First-principles data

formula	space group	system	lab value	theory	remark	result
In2GaSb3	P3m1	under biaxial strain of +2% in the (0001) plane	-	DFT-LDA	-	energy relative to the unstrained structure 7.752 meV/atom; mean in-plane stress (negative in compression) 1.870 GPa
BST50	Amm2	+3% axial strain in the [010] direction	-	DFT (PBE)	-	unit-cell edge length a 3.940 angstrom; b 8.157 angstrom; lattice parameter c 8.089 angstrom; calculated density 5.324 g/cm3; mean NN distance 2.091 angstrom; minimum distance from Ba to its nearest neighbors 2.805 angstrom
cobalt metastannate	R-3	-	-	DFT (PBEsol)	not the ground state	largest atomic spin magnetic moment 2.523 μB
GeWO5	I4mm	at 6 GPa	-	DFT (PBE)	-	volume 15.7 Å³/atom
IrNiSi4	P4/mmm	-	-	MACE-MPA-0 (machine-learned potential)	-	elastic stiffness c44 44.81 GPa; Poisson's ratio from the Hill-averaged bulk and shear moduli 0.391; aggregate compressional wave velocity VP 5.686 km/s; polycrystalline transverse sound velocity 2.410 km/s; elastic Debye temperature θD 332.4 K
Ge9Sn2Si	Cm	[001] axis strained by +1.5%, remaining dimensions unchanged	-	DFT-LDA	-	density of electronic states g(E) within roughly 0.4 eV on either side of the Fermi level 0.059 states/eV per atom; energy relative to the unstrained structure 2.117 meV/atom; applied uniaxial stress (σ > 0 for tension) 1.856 GPa
wurtzite gallium phosphide	P6_3mc	-	GaP (P63mc): band gap = 2.19 eV (nanostructure, film, 10 K, photoluminescence excitation)	GW (G₀W₀@PBE)	-	calculated electronic band gap 2.01 eV
WTi3Si3Ge	Pm	biaxially strained by +2.4% in the (001) plane, cell otherwise fixed	-	DFT (PBE)	-	density of electronic states g(E) within roughly 0.2 eV on either side of the Fermi level 0.598 states/eV per atom; energy relative to the unstrained structure 14.93 meV/atom; mean in-plane stress (negative in compression) 6.211 GPa